Within HSE06, Pd8AuZn2 in C2/m is found to have a calculated bandgap of 0.00 eV.
A (110) thin film of CaSnSr (~11 Å thick) was studied in TASK, where its calculated bandgap equals 1.20 eV.
The (11-20) facet of CrMoN4V2 in P3m1 (6.8 Å thick layer) was studied in r2SCAN, where its calculated bandgap equals 0.00 eV.
Within AK13, Cd3HgSeTe4Zn in Pm is found to have a calculated bandgap of 1.27 eV.
A (001) thin film of Al12Cr (thickness ~8 Å, Ga replacing the outermost Al atoms) was studied in r2SCAN, where its calculated bandgap equals 0.00 eV.
Experiment gives bulk Te2Ti (P-3m1) a band gap of 0 eV (metallic, no gap). A 2D slab of Te2Ti in P63mc (3 layers thick) was studied in HSE06+D3(BJ), where its calculated bandgap equals 0.00 eV.
Within r2SCAN, the (1 0 0) facet of Au2Ca4Sr in P21/m (7.6 Å thick layer) is found to have a calculated bandgap of 0.00 eV.
AcHO2 in P21/m was studied in LDA, where its calculated bandgap equals 3.05 eV.